MS0 gives Fe2TlTe3 in Cmcm (spins parallel) a magnetization M of 0.83 μ_B/atom.
HSE03 predicts that LaBiH$_{2}$I$_{4}$ in C2/m has a calculated minimum direct band gap of 2.401 eV and an orientationally averaged effective hole mass (harmonic average) of 0.898 m_e.
PBEsol gives HAlSeO5 in C2/c (on the lattice of HAlSO5) a CBM effective mass of 0.58 m_e.
rev-vdW-DF2 predicts that HfW$_{2}$S$_{8}$ (hafnium tungsten sulfide) in P$\bar{3}$m1 has a mass density of 4.837 g/cm³, a nearest-neighbor distance averaged over all atoms of 2.215 angstrom, an a-axis lattice constant of 7.211 angstrom, a length of lattice vector c of 6.118 angstrom and an average distance from the S site to its first coordination shell of 2.200 angstrom.
TASK gives scandium(III) telluride (Sc$_{2}$Te$_{3}$) in R$\bar{3}$c an orientationally averaged effective hole mass (harmonic average) of 0.228 m_e.
Measurements on LaAlO3 (R-3c) find a C11 of 337 GPa (Brillouin scattering and ultrasound), a C12 of 151 GPa (Brillouin scattering and ultrasound), a C13 of 93 GPa (Brillouin scattering and ultrasound) and a C33 of 411 GPa (Brillouin scattering and ultrasound). MACE-MPA-0+D3(BJ) (machine-learned potential) gives rhombohedral LaAlO3 in R-3c a Hill shear modulus of 106.2 GPa, an E$_{Hill}$ of 269.7 GPa, a C$_{11}$ of 341.7 GPa, a C$_{12}$ of 139.5 GPa, a C$_{13}$ of 99.97 GPa and a C$_{33}$ of 394.9 GPa.
r2SCAN+D3(BJ) gives C$_{4}$H$_{10}$N$_{2}$S$_{4}$ in P2$_{1}$/c (under 6 GPa) a nearest-neighbor distance averaged over all atoms of 1.215 angstrom, a smallest first-neighbour distance of hydrogen of 1.020 angstrom and a distance from H to its farthest first-shell neighbor of 1.085 angstrom.
r2SCAN predicts that Zn$_{2}$In$_{3}$AlO$_{8}$ (zinc indium aluminum oxide) in R$\bar{3}$m has a volume of 11.9 Å³ per atom.
LDA predicts that PbGe$_{2}$SSe$_{2}$ in Imm2 has a volume of 22.6 Å³ per atom.
HSE06 gives intermetallic Ta$_{6}$CrOsRu$_{4}$ in Immm a volume of 15.4 Å³ per atom.
HSE06 predicts that CuGa$_{2}$PS$_{2}$ in I$\bar{4}$m2 has a calculated band gap of 1.59 eV.
PBEsol predicts that intermetallic Ti$_{2}$VMo$_{2}$ in R$\bar{3}$m has a C$_{33}$ of 278.6 GPa, a C$_{44}$ of 64.51 GPa, a Voigt-Reuss-Hill Poisson ratio ν$_{VRH}$ of 0.367, a polycrystalline P-wave velocity of 5.829 km s⁻¹, a polycrystalline transverse sound velocity of 2.668 km s⁻¹ and a Θ$_{D}$ (elastic) of 363.2 K.
LDA predicts that Ge$_{2}$Bi$_{2}$S$_{5}$ in P$\bar{3}$m1 (P$\bar{3}$m1-type order, 14% pairs of dissimilar atoms) has a DOS within ~0.4 eV of E$_{F}$ of 0.184 states/eV per atom.
r2SCAN predicts that MnCoAl in I4mm (remark: doubtful: it relaxed to a cell whose proportions differ from the given one's by over 8%) has a magnetization M of 1.67 μ_B/atom.
HSE06 gives InAl$_{7}$As$_{7}$P in Cm (under biaxial strain of +3% in the (100) plane) a calculated band gap of 1.96 eV.
BEEF-vdW predicts that PbSi$_{6}$CGe$_{6}$ in Cm (under biaxial strain of +0.5% in the (001) plane) has an E(ε) − E(0) of 0.469 meV atom⁻¹ and a half-trace of the in-plane stress tensor (compression negative) of 0.779 GPa.
SevenNet-l3i5 (machine-learned potential) gives Zr$_{4}$C$_{2}$NO in P2/m a total energy with respect to the Cmmm-ordered phase of -12.12 meV atom⁻¹.
HSE06 predicts that GaAlPAs in Pmm2 has a calculated band gap of 1.93 eV.
r2SCAN predicts that In$_{2}$GaAlN$_{4}$ (indium gallium aluminum nitride) in Amm2 has a median ħω of optical transitions of 6.669 eV.
r2SCAN gives Ca4MgIn3 in R-3m an enthalpy of formation of -0.48 eV atom⁻¹.
When VO (Fm-3m) is measured, the volume is 8.74 Å³/atom (diffraction). N12 predicts that vanadium monoxide (VO) in P6$_{3}$mc has a volume of 9.9 Å³ per atom.
r2SCAN gives intermetallic PtCo$_{5}$Al$_{6}$ in Cmmm (under 4 GPa) a DOS within ~0.4 eV of E$_{F}$ of 0.365 states/eV per atom, a spin polarisation near the Fermi level of 44.65 % and a maximum local spin moment of 0.692 Bohr magnetons.
r2SCAN predicts that ordered Ta$_{1.5}$Nb$_{1.5}$W in Imm2 (under 4 GPa) has a distance from Ta to its farthest first-shell neighbor of 3.315 angstrom and a volume change of -1.777 %.
PBEsol predicts that Mg$_{3}$S$_{2}$Se in P6$_{3}$mc has an enthalpy of formation of -1.35 eV atom⁻¹.